Simulation summary

Q: What does r2SCAN meta-GGA give for Mg$_{4}$SiGeO$_{8}$ in P3m1?
A: The volume is 10.7 Å³ per atom.

Q: What does HSE06 hybrid DFT give for A15 V$_{3}$Sn in Pm-3n ([110] axis strained uniaxially by -0.5%)?
A: The volume is 14.8 Å³ per atom.
As measured, unstrained V3Sn (Pm-3n) has a volume of 15.35 Å³/atom (diffraction).

Task: estimate the r2SCAN+rVV10 result for intermetallic TiTaCd$_{2}$ in P4/mmm.
Answer: volume 18.4 Å³ per atom

Q: What does rVV10 give for VS2 in R-3m?
A: The volume is 18.0 Å³ per atom.

Q: What does SCAN+rVV10 give for intermetallic Y$_{2}$CuAu in Fm-3m?
A: The volume is 21.5 Å³ per atom.

Q: What does r2SCAN+D3(BJ) give for magnesium mercury chloride (MgHg$_{2}$Cl$_{6}$) in C2/m?
A: The volume is 24.7 Å³ per atom.

Q: What does GGA-PBEsol give for intermetallic Nb$_{4}$Rh in I4/m?
A: The volume is 16.7 Å³ per atom.

Task: estimate the r2SCAN meta-GGA result for Ga$_{4}$NP$_{2}$As in Pmm2.
Answer: volume 18.3 Å³ per atom

Task: estimate the GGA-PBEsol result for ordered Ge$_{0.375}$Si$_{0.625}$ in R3m.
Answer: volume 21.0 Å³ per atom

Q: What does MS0 give for strontium manganese arsenide (SrMn$_{2}$As$_{2}$) in P-3m1 (remark: not the ground state; doubtful: it relaxed to a cell whose proportions differ from the given one's by over 8%)?
A: The volume is 24.2 Å³ per atom.

Task: estimate the r2SCAN meta-GGA result for MgSe in P42/mnm.
Answer: volume 27.4 Å³ per atom

Q: What does rSCAN give for intermetallic AuSnBi in F-43m?
A: The volume is 27.4 Å³ per atom.

Q: What does SevenNet-l3i5 (machine-learned potential) give for CaGeO$_{3}$ perovskite in Pnma ([001] axis strained uniaxially by -0.5%)?
A: The volume is 10.8 Å³ per atom.
In the lab, unstrained CaGeO3 (Pnma) shows a volume of 10.32 Å³/atom (diffraction).

Q: What does r2SCAN meta-GGA give for intermetallic Sc$_{5}$In in P-62m?
A: The volume is 23.9 Å³ per atom.

Task: estimate the vdW-DF-cx result for ZrAgPdAu in Pmmm.
Answer: volume 17.6 Å³ per atom

Q: What does HSE12s give for Zr$_{2}$Ta$_{2}$CoIrSi$_{4}$ in C222 (remark: doubtful)?
A: The volume is 16.3 Å³ per atom.